DFT results

orthorhombic CsDy2CuS4 (Cmcm) was studied in r2SCAN, where its volume per atom equals 24.2 Å^3/atom.
Within r2SCAN, monoclinic TiMn4Ga (C2/m) is found to have a volume per atom of 14.6 Å^3/atom.
C18H18Cl2N2 (P21/c) was studied in r²SCAN+rVV10, where its volume per atom equals 9.8 Å^3/atom.
Within r2SCAN, orthorhombic YbAuZn (Pnma) is found to have a volume per atom of 20.4 Å^3/atom.
Within r²SCAN+rVV10, monoclinic K2SiO2(OH)2·5H2O (P2_1) is found to have a volume per atom of 9.4 Å^3/atom.
triclinic C8H14NO7V (P-1) was studied in r²SCAN+rVV10, where its volume per atom equals 8.9 Å^3/atom.
tetragonal Ba2AuZn3In4 (P-4m2) was studied in r2SCAN, where its volume per atom equals 25.8 Å^3/atom.
monoclinic Sc3Ni2Cu2 (C2/m) was studied in r2SCAN, where its volume per atom equals 15.9 Å^3/atom.
Within r2SCAN, cubic YbTi2Al20 (Fd-3m) is found to have a volume per atom of 16.8 Å^3/atom. As measured, it has a volume of 17.23 Å³/atom (298 K, diffraction).
Within r2SCAN, orthorhombic Y2Ru5Zn5 (Pmmm) is found to have a volume per atom of 16.5 Å^3/atom.
Within r²SCAN+rVV10, monoclinic C9H25IN3NaO (C2/m) is found to have a volume per atom of 9.2 Å^3/atom.
Within r2SCAN, BaGe (I41/amd) is found to have a volume per atom of 33.6 Å^3/atom. When BaGe (Cmcm) is measured, the volume is 32.45 Å³/atom (diffraction).
tetragonal Nb2VGa2 (P4/mbm) was studied in r2SCAN, where its volume per atom equals 16.0 Å^3/atom.
monoclinic AgAu5In (C2/c) was studied in r2SCAN, where its volume per atom equals 19.3 Å^3/atom.
Within r2SCAN, Mn22AlC6 (Fm-3m) is found to have a volume per atom of 10.6 Å^3/atom.
Within r²SCAN+U, Rb2VO3 (Cmcm) is found to have a volume per atom of 17.0 Å^3/atom.